| crystal | space group | case | method | remark | result | measured |
|---|---|---|---|---|---|---|
| SnMoSe4 | P-6m2 | Sb-for-Sn substitution (Sb_Sn), substitution level 1/4 | MACE-MPA-0 (machine-learned potential) | doubtful: it includes the strain energy of another functional's geometry | substitution energy 0.6 eV | - |
| B1 NbC | - | (001) surface plane, 13.3 Å thick film | DFT (PBEsol) | - | surface energy 1.6 J/m2 | NbC (Fm-3m): mean surface energy = 2.35 J/m² |
| ordered Ge0.875Si0.125 | P3m1 | neutral Ge vacancy defect (v_Ge) (site 5 of 7), 32-atom supercell | DFT (PBE) | - | theoretical gap between filled and empty levels 0.000 eV | - |
| ordered PbSn0.5Ge0.5Cl4 | Pm | - | DFT (PBE) | - | mean distance from Ge to its 7 nearest neighbours 3.043 Å | - |
| diamond cubic Si | Fd-3m | (110) surface, 13.6 Å film, hydrogen-capped | DFT (PBEsol) | - | electron affinity 3.8 eV | - |
| MoP4 | C2/c | (001) surface plane, 10.8 Å thick film | DFT (PBE) | - | work function 4.8 eV | - |
| Mo6InAs | Pm-3 | Ga-for-In substitution (Ga_In), substitution level 1/4 | DFT (PBEsol) | - | lattice constant a 4.964 Å; mean distance from the doped site to its 12 nearest neighbours 2.738 Å; change in volume per atom -1.139 % | - |
| L12 TiZn3 | Pm-3m | - | optB86b-vdW | - | density of states within about 0.2 eV of the Fermi level 0.781 states/eV per atom; mean Fermi velocity 3.545 10⁵ m/s | - |
| ordered Y2In0.5Al0.5N3 | P3m1 | C-for-N substitution (C_N) (site 3 of 6), doped with 16.7% carbon | DFT (PBEsol) | - | lattice constant a 3.363 Å; lattice constant c 16.22 Å; mean distance from the doped site to its 6 nearest neighbours 2.409 Å; change in volume per atom 1.797 % | - |
| BaAlSiH | P3m1 | (11-20) surface plane, 8.6 Å thick film | DFT (PBEsol) | - | electron affinity 3.2 eV | - |
| Cu3In2AlO6 | C2/m | - | MACE-MPA-0 (machine-learned potential) | - | formation energy -1.6 eV/atom | - |
| HfWIr2O8 | Pmmm | - | MACE-MPA-0 (machine-learned potential) | - | shear modulus (Hill average) 64.39 GPa; Young's modulus (Hill average) 175.9 GPa; highest zone-centre vibration of the computed cell 737.2 cm⁻¹ | - |
| LiCuCl2 | P3m1 | - | PET-OMAD-S (machine-learned potential) | - | lowest optical phonon at the zone centre (negative if imaginary) 42.02 cm⁻¹ | - |
| beta-Ga2O3 | - | - | DFT (PBE) | - | theoretical smallest direct gap 2.219 eV | smallest direct gap = 4.9 eV (β, ARPES) |
| TiSe | P63/mmc | (10-10) surface plane, 11.6 Å thick film | DFT (PBEsol) | - | work function 3.9 eV | - |
| WP2 | Cmc21 | (010) surface plane, 11.2 Å thick film | DFT (PBEsol) | - | theoretical band gap 0.0 eV | bulk WP2 (Cmc21): band gap = 0 eV (a metal, no gap) |